Calculated properties

orthorhombic VBaS3 was studied in r2SCAN, where its density of states within about 0.2 eV of the Fermi level equals 0.381 states/eV per atom, its spin polarisation near the Fermi level equals 67.26 % and its largest spin moment on one atom equals 0.912 μB.
tetragonal MgCaSb (space group I4/mmm, #139) (under uniaxial strain of -3% in the [001] direction) was studied in optB88-vdW, where its density of states within about 0.2 eV of the Fermi level equals 0.231 states/eV per atom.
monoclinic Pd2Ba3P4 (space group C2/m, #12) was studied in HSE06 (remark: doubtful), where its density of states within about 0.2 eV of the Fermi level equals 0.153 states/eV per atom.
cubic AuRuTaMg (space group F-43m, #216) (in the MgTaRuIr lattice) was studied in HSE06, where its density of states within about 0.2 eV of the Fermi level equals 0.486 states/eV per atom and its mean Fermi velocity equals 5.547 10⁵ m/s.
trigonal MoHfSnSe6 (space group P3m1, #156) was studied in rVV10, where its density of states within about 0.2 eV of the Fermi level equals 0.277 states/eV per atom.
TiPtAl2 (space group P4/mmm) was studied in TPSS, where its density of states within about 0.2 eV of the Fermi level equals 0.372 states/eV per atom and its mean Fermi velocity equals 4.064 10⁵ m/s.
tetragonal Al4Co2AgRu (space group I4/mmm, #139) was studied in BEEF-vdW, where its density of states within about 0.2 eV of the Fermi level equals 0.437 states/eV per atom, its shear modulus (Hill average) equals 85.87 GPa, its Young's modulus (Hill average) equals 218.2 GPa, its elastic constant C11 equals 271.4 GPa, its elastic constant C12 equals 92.76 GPa and its elastic constant C13 equals 125.5 GPa.
D019 Fe3Ge (ε_biax = -3.6% in the (0001) plane, all other strains zero) was studied in PBEsol, where its density of states within about 0.2 eV of the Fermi level equals 1.085 states/eV per atom, its spin polarisation near the Fermi level equals -3.93 %, its largest spin moment on one atom equals 1.722 μB, its magnetocrystalline anisotropy (positive for an easy axis) equals 0.114 meV/atom, its magnetocrystalline anisotropy per volume (positive for an easy axis) equals 1.706 MJ/m³ and its orbital moment of the most magnetic element equals 0.045 μB. Measurements on unstrained Fe3Ge (hexagonal kagome, Mn3Sn type, P63/mmc) find an ordered moment of 2 μB (for Fe).
orthorhombic Ni2TiSi6 (space group Immm, #71) (+2% (010) biaxial strain) was studied in WC, where its density of states within about 0.2 eV of the Fermi level equals 0.479 states/eV per atom.
hexagonal WC (space group P63/mmc, #194) was studied in HSE06, where its density of states within about 0.2 eV of the Fermi level equals 0.216 states/eV per atom and its mean Fermi velocity equals 5.390 10⁵ m/s.
Within HSE06, trigonal AlAu6La2 (space group P-3m1, #164) (under uniaxial strain of -0.8% in the [0001] direction) is found to have a density of states within about 0.2 eV of the Fermi level of 0.358 states/eV per atom, an energy relative to the unstrained cell of 0.311 meV/atom and a uniaxial stress, positive in tension of -0.544 GPa.
Within HSE12s, tetragonal Mo5Nb2 (space group I4/mmm, #139) is found to have a density of states within about 0.2 eV of the Fermi level of 0.402 states/eV per atom.
Within v2-sregTM, Ti5Al (space group Cmmm) (remark: doubtful: the average over energy may be far from the value at the Fermi level itself, and can even change the other way) is found to have a density of states within about 0.2 eV of the Fermi level of 1.252 states/eV per atom.
tetragonal ZnSnPb2Te4 (space group P4/mmm, #123) (P = 4 GPa) was studied in vdW-DF-C09, where its density of states within about 0.2 eV of the Fermi level equals 0.194 states/eV per atom.
C15 Cr2Nb (P = 4.5 GPa) was studied in LDA, where its density of states within about 0.2 eV of the Fermi level equals 1.182 states/eV per atom.
monoclinic ReSnS4 (space group C2/m, #12) (P = 2 GPa) was studied in rVV10, where its density of states within about 0.2 eV of the Fermi level equals 0.630 states/eV per atom and its largest spin moment on one atom equals 0.000 μB.